Calculated properties

PBE+D3(BJ) predicts that a Pb_{Al} center (next to 1 Al and 3 Se) in rhombohedral ordered AlSe0.5S0.5 in R3m (on 1 of 14 sublattice sites) has a lattice constant a of 3.645 Å, a lattice constant c of 24.00 Å, a mean distance from the doped site to its 4 nearest neighbours of 2.740 Å and a change in volume per atom of 0.560 %. PBE+D3(BJ) gives hexagonal ordered GaTe0.5Se0.5 in P-6m2 a volume of 27 Å³/atom. PBEsol predicts that the (010) surface of Ti2VCN2 in Immm (4.2 Å film) has a calculated band gap of 0.0 eV. LDA predicts that orthorhombic ordered ZnS0.6Se0.2Te0.2(100) surface in Imm2 (7.9 Å thick layer) (remark: doubtful: it includes the strain energy of another functional's geometry) has a surface energy of 0.5 J/m2. PBEsol gives the (10-11) surface of AuAg2 in P-3m1 (9.6 Å film) a work function of 4.7 eV. rev-vdW-DF2 gives orthorhombic C in Fmmm a lattice constant a of 2.467 Å, a lattice constant b of 4.269 Å, a lattice constant c of 6.675 Å, a density of 2.270 g/cm³, a mean distance to the nearest neighbour of 1.423 Å and a mean spacing of the layers of 3.337 Å. Experiment gives C (Fmmm) a = 2.456, b = 4.254, c = 6.696 Å (diffraction, on the paper's own axes). Experiment gives C (phase not stated) a density of 3.5 g/cm³ (293 K, higher of two allotrope values). SevenNet-l3i5 (machine-learned potential) gives a H_{i}[0] center in orthorhombic In2GaN3 in Imm2 (relative to the pure elements, supercell of 30 atoms) a formation energy of 0.2 eV. PBE predicts that rhombohedral ordered ZnS0.2Se0.4Te0.4(11-20) surface in R3m (6.2 Å thick layer) has a calculated band gap of 1.8 eV.